crystal	space group	experiment	theory	mean atomic volume [A^3/atom]
Bi2PrLi3	#164	volume = 23.38 Å³/atom (200 K, diffraction)	r2SCAN	24.0
rosiaite-type calcium metaantimonate	-	volume = 13.27 Å³/atom (294 K, diffraction)	r2SCAN	13.4
BaCuSi2P3	P21/m	-	r2SCAN	21.8
Be2ThH3	#164	-	r2SCAN	9.8
Zr2Ni2Sn	P4/mbm	volume = 17.05 Å³/atom (diffraction)	r2SCAN	17.1
BiPb	#123	-	r2SCAN	32.1
LuHI2	R3m	-	r2SCAN+D4	25.8
LiSi2P5	#12	-	r2SCAN+rVV10	19.8
NbTaS4	#164	-	r2SCAN+rVV10	19.5
thallium fluoride	#215	TlF (Pma2): volume = 20.52 Å³/atom (diffraction)	r2SCAN+rVV10	20.8
VTiH3	#25	-	r2SCAN	7.7
TiHfC2	#166	-	r2SCAN	11.3